Formula & Space group & Case & experiment & Theory & Result \\
\hline
gray antimony (Sb) & - & -3% equibiaxial strain in (10$\bar{1}$0) & unstrained Sb (R-3m): volume 30.21 Å³/atom (299 K, diffraction) & DFT-PBE & V/N 31 Å³ per atom \\
HgGaSe$_2$ & No. 121 & - & - & DFT-PBE & crystallographic density D$_x$ 6.877 g cm⁻³; ⟨d$_{NN}$⟩ 2.625 angstrom; cell parameter a 6.903 angstrom; c-axis lattice parameter 8.680 angstrom; mean first-shell distance at the Hg site 3.141 angstrom \\
rock-salt TiN & No. 225 & -0.75% equibiaxial strain in (001) & - & PET-OMAD-S (machine-learned potential) & total energy per atom referenced to zero strain 2.214 meV/atom; average of the two in-plane principal stresses (tension taken as positive) -5.203 GPa \\
MgSn$_4$O$_5$ & No. 160 & - & - & DFT-PBE & reciprocal of the direction-averaged inverse hole effective mass 4.328 m₀ \\
Ta$_3$V$_8$W & No. 160 & +2.4% equibiaxial strain in (0001) & - & PET-OMat-S (machine-learned potential) & total energy per atom referenced to zero strain 12.73 meV/atom; average of the two in-plane principal stresses (tension taken as positive) 5.569 GPa \\
WSSe & No. 164 & [11$\bar{2}$0] axis strained uniaxially by +0.75% & WSSe (alloy, P63/mmc): optical gap 1.77 eV (1 layer, micro-photoluminescence peak) & GW (G0W0@PBE) & computed minimum direct energy gap 2.133 eV \\
MgZnO2 & R3m & +2% biaxial strain in the (10-10) plane & - & DFT-PBE & c-axis lattice parameter 16.23 angstrom; crystallographic density D$_x$ 4.032 g cm⁻³; ⟨d$_{NN}$⟩ 2.005 angstrom; shortest Mg–neighbor distance in the first coordination shell 1.992 angstrom; maximum distance from Mg to its first-shell neighbors 2.015 angstrom; lattice strain perpendicular to the (10$\bar{1}$0) planes -1.911 % \\
CoNi$_3$Ge$_2$Si$_2$ & No. 6 & - & - & PET-OMat-S (machine-learned potential) & K$_0$ 157 GPa \\